Relaxed structures from a DFT study of InSb (F-43m) with O on 3.12% of the Sb sites (4.5×10²⁰ cm⁻³); periodic array of neutral dopants, at the undoped r2SCAN+rVV10 lattice

They can include metastable forms, forms that only their symmetry keeps from distorting, and reference structures, such as a clean host or a free molecule. Many lattices were held, and may come from another functional.

A doped cell (32 In, 1 O and 31 Sb atoms), relaxed in r2SCAN on the undoped crystal's lattice:
64
Lattice="13.0415 0 0 0 13.0415 0 0 0 13.0415" pbc="T T T"
In -0.001 0.001 0.013
In 6.563 0.012 0.042
In 3.218 3.249 0.042
In 9.782 3.26 0.013
In 6.521 6.52 0
In 13.03 6.478 0.042
In 3.26 9.782 0
In 9.793 9.823 0.042
Sb 4.888 4.884 1.637
Sb 1.623 8.148 1.637
Sb 8.158 8.154 1.637
Sb 4.893 11.418 1.637
Sb 1.537 1.637 1.723
Sb 8.244 1.623 1.723
Sb 11.419 4.797 1.723
Sb 11.404 11.504 1.723
In 3.247 0.001 3.261
In 6.534 3.26 3.261
In 3.218 6.478 3.272
In 9.782 6.508 3.261
In -0.001 9.794 3.261
In 6.563 9.823 3.272
In 10.059 0.278 3.538
In 12.763 2.982 3.538
Sb 4.891 1.63 4.891
O 11.411 1.63 4.891
Sb 1.537 4.797 4.883
Sb 8.244 4.797 4.898
Sb 4.891 8.151 4.891
Sb 11.411 8.151 4.891
Sb 1.537 11.504 4.898
Sb 8.244 11.504 4.883
In 12.763 0.278 6.243
In 10.059 2.982 6.243
In 6.534 0.001 6.52
In 3.247 3.26 6.52
In -0.001 6.508 6.52
In 6.563 6.478 6.509
In 3.218 9.823 6.509
In 9.782 9.794 6.52
Sb 1.537 1.623 8.058
Sb 8.244 1.637 8.058
Sb 11.404 4.797 8.058
Sb 4.893 4.884 8.144
Sb 8.158 8.148 8.144
Sb 1.623 8.154 8.144
Sb 4.888 11.418 8.144
Sb 11.419 11.504 8.058
In 3.218 0.012 9.739
In 6.563 3.249 9.739
In 9.793 6.478 9.739
In 13.03 9.823 9.739
In 9.782 0.001 9.768
In -0.001 3.26 9.768
In 3.26 6.52 9.781
In 6.521 9.782 9.781
Sb 4.891 1.63 11.411
Sb 11.411 1.63 11.411
Sb 1.623 4.884 11.414
Sb 8.158 4.884 11.409
Sb 4.891 8.151 11.411
Sb 11.411 8.151 11.411
Sb 1.623 11.418 11.409
Sb 8.158 11.418 11.414
